Q: What does AM05 give for cadmium selenide in #225?
A: The DOS near E_F (about ±0.2 eV) is 0.316 states/eV per atom and the mean Fermi speed is 4.103 10⁵ m/s.

Q: What does Stillinger-Weber (force field) give for Cd3Hg2SeTe4 in R3m?
A: The volume per atom is 32.5 Å3/atom.

Q: What does r2SCAN give for Y2C3N6 in #12?
A: The lattice parameter a is 14.29 angstrom, the lattice parameter b is 3.775 angstrom, the c-axis lattice parameter is 5.224 angstrom, the ρ_calc is 3.529 g cm⁻³, the average nearest-neighbor distance is 1.426 angstrom and the conventional unit cell angle β is 95.91 °.

Task: estimate the PET-OMat-S+D3(BJ) (machine-learned potential) result for MgCd5Se4Te2 in #157 (remark: without LO-TO splitting).
Answer: top zone-centre optical mode 269 cm-1

Q: What does HSE06 give for Ga3AlN3Sb in #8 (remark: doubtful)?
A: The computed band gap E_g is 0.29 eV.

Task: estimate the PBEsol+SOC result for HfTaCS in #187 (remark: doubtful: it includes the strain energy of another functional's geometry).
Answer: ΔE_f -1.13 eV atom⁻¹

Q: What does PBEsol give for lithium thioindate in #166 (remark: without LO-TO splitting)?
A: The top zone-centre optical mode is 310 cm-1.
In experiments on LiInS2 (Pna21), the highest zone-centre phonon is 400 cm⁻¹ (at room temperature, by infrared reflectivity, on a single crystal).

Task: estimate the HSE06 result for BaRuAs in #129 (at the lattice parameters of BaRuP).
Answer: computed band gap E_g 0.00 eV

Q: What does PBEsol give for Li2AuInCl6 in #146?
A: The electron effective mass is 0.46 m_e.

Q: What does r2SCAN give for SnSi7 in #25 (at 0.5 GPa)?
A: The lattice parameter a is 3.930 angstrom, the lattice parameter b is 7.877 angstrom, the c-axis lattice parameter is 5.568 angstrom, the ρ_calc is 3.038 g cm⁻³, the average nearest-neighbor distance is 2.377 angstrom and the shortest Sn–X distance (X in the first shell) is 2.534 angstrom.

Task: estimate the r2SCAN result for KAgF2 in #194 (biaxially strained by -3% in the (11-20) plane).
Answer: (11-20) out-of-plane strain 3.982 %

Q: What does PBEsol give for Pb3CdTe4 in Pmmm (-1% biaxial strain in the (001) plane)?
A: The E(ε) − E(0) is 1.831 meV atom⁻¹ and the average in-plane stress (σ_xx + σ_yy)/2 (tensile > 0) is -0.937 GPa.

Q: What does r2SCAN give for MgGeBi2 in #122 (remark: without LO-TO splitting)?
A: The top zone-centre optical mode is 233 cm-1.

Q: What does GFN1-xTB (tight binding) give for W4S3Se5 in #156 ((0001) biaxial strain, ε_∥ = +2.4%, ε_⊥ = 0) (remark: doubtful: it relaxed to a cell whose proportions differ from the given one's by over 8%)?
A: The lowest q = 0 optical phonon frequency ν_opt (minus sign if imaginary) is 14.18 cm-1.

Q: What does PBEsol give for Al3PBi2 in P3m1?
A: The volume per atom is 27.7 Å3/atom.

Q: What does r2SCAN give for CuAuAl2S4 in #82?
A: The electron effective mass is 0.22 m_e.